Calculated properties

With DFT-PBEsol, we obtain for monoclinic Bi₄O₉B₂ [P2₁/c, no. 14] a clamped-ion dielectric permittivity ε(∞) of 5.58.
Calculations on CrB-type YSi [Cmcm] with DFT-r2SCAN yield a volume per atom of 21.7 Å^3/atom.
Experimentally, ZrI3 (Pmmn) has a = 6.679, b = 12.594, c = 7.292 Å (293 K, diffraction, on the paper's own axes). Calculations on orthorhombic ZrI₃ [Pmmn, no. 59] with BEEF-vdW yield an a of 6.735 angstrom, a b-axis length of 13.507 angstrom and a cell length c of 7.813 angstrom.
As measured, GaAs (F-43m) has a highest zone-centre phonon of 267.5 cm⁻¹ (zone-centre TO phonon). With optB86b-vdW, we obtain for zinc-blende GaAs [F-43m] (remark: without LO-TO splitting) a maximum zone-center phonon frequency (no LO-TO splitting) of 257 cm⁻¹.
With B3LYP, we obtain for rhombohedral Ag₅IO₆ [R-3c, no. 167] a formation enthalpy of -0.17 eV atom⁻¹.
With DFT-PBE, we obtain for CsInCl3 [I4/m] (remark: it relaxed far from the starting structure) a volume per atom of 34.5 Å^3/atom.
Experiment gives KCl (Fm-3m) a bulk modulus of 19.7 GPa (4.2 K). Calculations on KCl with vdW-DF3-opt2 yield a B0 of 20 GPa.
Experiment gives ErVO4 (I41/amd) a C33 of 313 GPa (Brillouin scattering), a C44 of 50.1 GPa (Brillouin scattering) and a C66 of 17.7 GPa (Brillouin scattering). With rev-vdW-DF2, we obtain for ErVO4 [I41/amd] an elastic constant C33 of 315 GPa, an elastic constant C44 of 47.5 GPa and an elastic constant C66 of 19.6 GPa.